Compound  Space group  System  Theory  Remark  Result  measured
GaAlPSb  #25  -3.6% [010] uniaxial strain  TPSS  -  volume 24 Å3/atom  -
zinc-blende AlP  F-43m  -  GGA-PBEsol  -  volume 20 Å3/atom  -
zinc-blende InP  F-43m  +1.5% biaxial strain in the (111) plane, other dimensions held  Vashishta (force field)  -  strain energy Es 5.736 meV atom⁻¹; mean biaxial stress (tension positive) 2.332 GPa  -
BPSe4  #82  -  GGA-PBEsol  -  Debye temperature from elastic constants 249.8 K  -
L12 ScAl3  Pm-3m  at 5 GPa  DFT-LDA  without LO-TO splitting  top zone-centre optical mode 371 cm-1  -
rutile-type IrO2  -  -  GGA-PBEsol  -  volume 11 Å3/atom  volume = 10.68 Å³/atom (diffraction)
Cu2ZnGeTe4  I-42m  -  GGA-PBEsol  -  Voigt–Reuss–Hill shear modulus 23.74 GPa; aggregate Young's modulus Y (VRH) 62.35 GPa; second-order elastic constant C11 76.41 GPa; second-order elastic constant C12 44.42 GPa; second-order elastic constant C13 45.91 GPa; second-order elastic constant C33 75.43 GPa  -
Sr2ZnN2  #139  (001)-plane biaxial strain: +2.25%, cell clamped out of plane  RPBE  -  CBM effective mass 0.34 mₑ  -
WC-type TaC  -  -  SCAN  -  electronic DOS in a window of about ±0.2 eV centered on the Fermi energy 0.766 states/eV per atom; mean magnitude of the group velocity on the Fermi surface 3.937 10⁵ m/s  -
ZnIn2  Fm-3m  -  GGA-PBEsol  -  free-carrier plasma energy averaged over all directions 8.600 eV; direction-averaged resistivity scaling figure of merit (ρ0λ) 8.997 10⁻¹⁶ Ω m²; νH 0.379; speed of sound (longitudinal, polycrystalline) 3.075 km/s; shear sound speed (polycrystalline) 1.358 km/s; Debye temperature from elastic constants 160.7 K  -
rock-salt HfC  Fm-3m  -  GGA-PBEsol  -  electronic DOS in a window of about ±0.2 eV centered on the Fermi energy 0.144 states/eV per atom; Voigt–Reuss–Hill shear modulus 191.4 GPa; aggregate Young's modulus Y (VRH) 459.4 GPa; second-order elastic constant C11 553.0 GPa; second-order elastic constant C12 106.6 GPa; second-order elastic constant C44 172.7 GPa  shear modulus = 179 GPa (ceramic, 298 K, self-bonded sintered compact), Young's modulus = 460 GPa, C11 = 500 GPa (B1 NaCl, 298 K), C12 = 114 GPa (B1 NaCl, 298 K), C44 = 180 GPa
Co2ZrSi2  #139  pressure: 10 GPa  PET-OMAD-S (machine-learned potential)  -  Voigt–Reuss–Hill shear modulus 121.7 GPa; aggregate Young's modulus Y (VRH) 310.0 GPa; second-order elastic constant C11 348.3 GPa; second-order elastic constant C12 170.4 GPa; second-order elastic constant C13 157.0 GPa; second-order elastic constant C33 389.9 GPa  -
InB3N4  #215  +1.5% biaxial strain parallel to (001)  PBEsol+D3  -  calculated Eg^dir 3.104 eV  -
HfSiC2  #160  +2.4% biaxial strain parallel to (0001)  GW (G₀W₀@PBE)  -  calculated bandgap energy 1.8 eV  -
ordered Al0.5In0.5P  #115  -  GGA-PBEsol  -  Voigt–Reuss–Hill shear modulus 38.20 GPa; aggregate Young's modulus Y (VRH) 98.28 GPa; highest zone-center phonon frequency of the computed cell 412.3 cm-1; formation energy referenced to the F-43m phases of InP and AlP 10.75 meV atom⁻¹; νH 0.286; speed of sound (longitudinal, polycrystalline) 5.860 km/s  -
CdHgSeTe  #156  -  DFT-LDA  without LO-TO splitting  top zone-centre optical mode 182 cm-1  -
RuCuAl2  #123  -  PET-OMat-S (machine-learned potential)  -  ΔEf -0.5 eV/atom  -
cubic perovskite CsCaF3  Pm-3m  -  GGA-PBE  -  νH 0.261; speed of sound (longitudinal, polycrystalline) 4.538 km/s; shear sound speed (polycrystalline) 2.580 km/s; Debye temperature from elastic constants 319.0 K  -
WIr2Cu  P4/mmm  -  r²SCAN  -  second-order elastic constant C13 224.0 GPa; second-order elastic constant C33 357.1 GPa; second-order elastic constant C44 170.2 GPa; free-carrier plasma energy averaged over all directions 7.363 eV; ħω_p,ab 7.896 eV; ωp ∥ c 6.159 eV  -
Li4Zn4P3N  #215  -  GGA-PBEsol  -  highest zone-center phonon frequency of the computed cell 428.1 cm-1  -
T2-MgAl2C2  #164  uniaxial strain ∥ [11-20]: +2%, transverse dimensions constant  PET-OMat-S (machine-learned potential)  -  strain energy Es 4.404 meV atom⁻¹; uniaxial stress σ (positive in tension) 6.034 GPa  -
ordered MgSe0.5S0.5  #123  -  PET-OMAD-S (machine-learned potential)  -  volume 19 Å3/atom  -
ZrVSi2  #123  -  DFT-LDA  -  volume 16 Å3/atom  -
LaAl2Ge2  #164  +2% [0001] uniaxial strain  GGA-PBEsol  -  ρph(300 K) in the ab plane 16.72 μΩ cm; c-axis electron-phonon resistivity at 300 K 72.52 μΩ cm; λ 0.347; electron mean free path λ (300 K) 8.050 nm  -